## tetragonal LuFeNO (space group P4/mmm)
DFT (LDA) results
remark: doubtful: it includes the strain energy of another functional's geometry
heat of formation: -1.61 eV atom⁻¹

## rhombohedral ordered InP₀.₇₅As₀.₂₅ (space group R3̄m)
DFT (r2SCAN) results
remark: without LO-TO splitting
ω_max(Γ): 254 cm-1

## rhombohedral FeSnF₆ (space group R3̄)
r²SCAN+rVV10 results
magnetic moment per atom: 0.50 Bohr magnetons per atom

## tetragonal Nb₃Ru (space group P4/mmm)
DFT (PBEsol) results
intrinsic resistivity at 300 K: 8.5 uOhm cm

## tetragonal ordered Rb₀.₅K₀.₅CdCl₂Br (space group I4/mmm)
DFT (PBEsol) results
bulk modulus K: 33 GPa

## tetragonal CoRh₂Ni (space group I4̄m2)
AM05 results
remark: doubtful: it includes the strain energy of another functional's geometry
heat of formation: 0.09 eV atom⁻¹

## tetragonal VNi₆Cd (space group P4/mmm)
r²SCAN+rVV10 results
electronic DOS in a window of about ±0.2 eV centered on the Fermi energy: 0.864 states/eV per atom

## KRhO2 (space group P63/mmc)
DFT (PBEsol) results
Debye temperature (elastic): 493.4 K

## orthorhombic Ti₆N (space group Cmmm)
hybrid DFT (HSE06) results
Debye temperature (elastic): 612.9 K

## Au2Cu2SnSb (space group I4mm), +1% biaxial strain in the (001) plane
r²SCAN-L results
electronic DOS in a window of about ±0.2 eV centered on the Fermi energy: 0.295 states/eV per atom

## monoclinic CsTaOBr₂Cl₂ (space group C2)
DFT (LDA) results
remark: doubtful: it includes the strain energy of another functional's geometry
CsTaOCl₄–CsTaOBr₄ mixing energy (C2 endmembers as reference): -6.863 meV atom⁻¹

## tetragonal ordered Hf₀.₅Ti₀.₅O₂ (space group I4₁/amd)
DFT (r2SCAN) results
bulk modulus K: 215 GPa
measured: Hf0.5Ti0.5O2 (columbite-type (alpha-PbO2), disordered cations, Pbcn): bulk modulus 147 GPa (ceramic, 300 K, high-pressure x-ray diffraction)

## hexagonal LiBC (space group P6̄m2)
hybrid DFT (HSE06) results
atomic volume: 7.6 Å³/atom

## trigonal In₅AlP₄As₂ (space group P3m1)
DFT (r2SCAN) results
mh* (harmonic average over directions): 0.182 mₑ

## orthorhombic Co₂Al₂PbSi (space group Imma)
DFT (r2SCAN) results
magnetic moment per atom: 0.19 Bohr magnetons per atom

## cubic LiNbPtZn (space group F4̄3m)
GW (G0W0@r²SCAN) results
computed minimum direct band gap: 1.246 eV

## rhombohedral Cs₂Rb₂BeAsP (space group R3m), biaxially strained by +1.5% in the (0001) plane
DFT (PBEsol) results
atomic volume: 39.1 Å³/atom

## rhombohedral In₄LiI₅ (space group R3̄m)
DFT (PBEsol) results
atomic volume: 36.6 Å³/atom

## Lu2N (space group R-3m)
r²SCAN+D3(BJ) results
remark: without LO-TO splitting
ω_max(Γ): 411 cm-1

## Rh5Cu (space group P4/mmm), at 4 GPa
DFT (PBEsol) results
electronic DOS in a window of about ±0.2 eV centered on the Fermi energy: 1.257 states/eV per atom

## NaInRuH6 (space group P312)
DFT (PBEsol) results
atomic volume: 11.2 Å³/atom

## Hf2CdN (space group Cmcm)
hybrid DFT (HSE06) results
frequency of the lowest Γ-point optical mode (negative values denote imaginary frequencies): 59.10 cm-1

## cubic Ta₃Cr (space group Pm3̄n)
DFT (PBEsol) results
magnetic moment per atom: 0.30 Bohr magnetons per atom

## ScIrSn (space group F-43m)
DFT (r2SCAN) results
intrinsic resistivity at 300 K: 59.6 uOhm cm

## cubic RuZn₆ (space group Fm3̄m)
PET-MAD-S 1.6 (machine-learned potential) results
bulk modulus K: 109 GPa

## Zn3MoN4 (space group Pmn21)
hybrid DFT (HSE06) results
computed minimum direct band gap: 3.564 eV

## trigonal ordered Cd₀.₄Zn₀.₆ (space group P3̄m1)
PET-MAD-S 1.6 (machine-learned potential) results
atomic volume: 19.1 Å³/atom

## orthorhombic Ca₂Rh₃Co₂B₄ (space group Fmmm)
BEEF-vdW results
electronic DOS in a window of about ±0.4 eV centered on the Fermi energy: 0.371 states/eV per atom

## monoclinic Ti₄B₃C (space group Cm)
DFT (r2SCAN) results
electronic DOS in a window of about ±0.4 eV centered on the Fermi energy: 0.443 states/eV per atom
highest Γ-point phonon frequency of the simulation cell: 755.6 cm-1

## trigonal HfZr₂SiC₄ (space group P3m1), +1.5% equibiaxial strain in (112̄0), other strain components zero
DFT (r2SCAN) results
remark: doubtful
εs: 19.1

## cubic HfNb₃ (space group Fm3̄m)
PBEsol+SOC results
electronic DOS in a window of about ±0.2 eV centered on the Fermi energy: 1.612 states/eV per atom
mean magnitude of the group velocity on the Fermi surface: 4.593 10⁵ m/s

## hexagonal CsZnAs (space group P6₃/mmc)
PET-OMat-S (machine-learned potential) results
remark: without LO-TO splitting
ω_max(Γ): 209 cm-1